First-principles data

Within r2SCAN+rVV10, AlGaCu2Se4 (space group I-4, tetragonal) is found to have a bulk modulus of 74 GPa.

Within r²SCAN, Au4Cu3(105) (space group I4/mmm, tetragonal) is found to have a surface energy of 1.14 J/m2.

SrGeSe2 (space group Pmc2_1, orthorhombic) was studied in r²SCAN, where its bulk modulus equals 40 GPa.

A neutral N vacancy in ScHf3N4 (space group Pm-3m) was studied in r²SCAN, where its change of the net moment by a vacancy equals 0.00 μB.

Within DD-r2SCANH with spin-orbit coupling, PtCa4O6 (space group R-3c, rhombohedral) is found to have an excess of the least direct gap over the band gap by DD-r2SCANH of 0.02 eV.

Within r²SCAN, dilute-limit Pt incorporation in GaV8C4 (space group C2/m, monoclinic) is found to have a heat of solution of Pt on Ga's site of -1.43 eV, a heat of solution of Pt on Ga's site at saturation of -0.40 eV and a change of volume by one atom of Pt on Ga's site of -0.5 Å³.

NiMnP (space group P-62m, hexagonal) was studied in r2SCAN+rVV10, where its energy of formation equals -0.65 eV/atom.

Within HSE06, cadmium metagermanate ilmenite (space group R-3, rhombohedral) is found to have an energy of formation of -1.48 eV/atom.

Within the study of adsorption in HSE06+D4 (starting from r2SCAN's structures), AlHg2CuTe4(010) (space group Pmn2_1, orthorhombic) (slab: large) is found to have an adsorption energy of CO by HSE06+D4 of -0.17 eV.

Within r2SCAN+rVV10, Rb3I2Br (space group Immm) is found to have a shear modulus of 6 GPa and a Young's modulus of 17 GPa.

Neutral Va_{Ga} in ordered Ga0.5Al0.5P (space group P-4m2, tetragonal) was studied in r²SCAN, where its change of the net moment by a vacancy equals 3 μB.

Within r²SCAN, erbium monosilicide (space group Pnma, orthorhombic) is found to have a volume of 20.8 Å³/atom. Experimentally, ErSi (Cmcm) has a volume of 20.49 Å³/atom (diffraction).

Within r²SCAN, zinc diphosphide (space group Imm2, orthorhombic) is found to have a shear modulus of 47 GPa and a Young's modulus of 119 GPa. In experiments on ZnP2 (P43212), the shear modulus is 39.3 GPa (by ultrasound, on a single crystal).

Sc17BaB36 (space group R-3m, rhombohedral) (no spin) was studied in r²SCAN, where its density equals 3.83 g/cm³, its cohesive energy equals 6.19 eV/atom and its states at Fermi level equals 0.341 per eV per atom.

Within r²SCAN, TiCa2O4(110) (space group I4/mmm, tetragonal) is found to have an ionization energy of 6.04 eV.

CrAlPt2O8 (space group Immm, orthorhombic) was studied in r2SCAN+U (remark: the magnetic order is undecided), where its largest atomic moment equals 1.87 μB, its magnetisation equals 0.12 T, its size of the spin polarisation at Fermi level equals 67 % and its lead of parallel spins over the best other order equals 3 meV per magnetic atom.

ZnSn(BO3)2 (space group R-3) was studied in HSE06, where its calculated least direct gap equals 5.58 eV, its calculated band gap with spin-orbit coupling equals 5.17 eV, its density equals 5.18 g/cm³ and its energy above competing phases equals 32 meV/atom.

A neutral S vacancy in Cu2MgSnS4 (space group I-42m) (S-rich) was studied in r²SCAN, where its defect formation energy equals 2.09 eV.

copper germanium sulphide (space group Imm2, orthorhombic) was studied in HSE06, where its volume equals 18.6 Å³/atom.

Cu4ZrLi(331) (space group F-43m, cubic) was studied in r²SCAN, where its surface energy equals 1.68 J/m2.

Co3Fe2Mn (space group P4/mmm, tetragonal) was studied in r²SCAN, where its largest atomic moment equals 3.34 μB, its magnetisation equals 2.37 T, its size of the spin polarisation at Fermi level equals 80 % and its lead of parallel spins over the best other order equals 183 meV per magnetic atom.

Within r²SCAN, Al3Hf4C6 (space group P6_3/mmc, hexagonal) is found to have a bulk modulus of 217 GPa.

Within r²SCAN, Pt3PdNi4 (space group P4/mmm, tetragonal) is found to have an energy of formation of -0.09 eV/atom.

La5Sb4Te(010) (space group Immm, orthorhombic) was studied in r2SCAN+rVV10, where its work function equals 3.39 eV.